DFT results

GeS in P3m1, +2% biaxial strain in the (0001) plane / r2SCAN+rVV10 / strain energy E_s: 5.467 meV/atom / avg. in-plane stress (+ = tension): 1.793 GPa
galena (PbS) / DFT-LDA (remark: without LO-TO splitting) / ω_max(Γ): 93 cm^-1 [measured: highest zone-centre phonon 65 cm⁻¹ (at 300 K)]
AlCNSi in P3m1, no. 156, +3% equibiaxial strain in (11-20) / r2SCAN meta-GGA / out-of-plane strain normal to (11-20): -1.032 %
Co2Ni2Pd in C2/m, no. 12 / EAM (force field) (remark: without LO-TO splitting) / ω_max(Γ): 263 cm^-1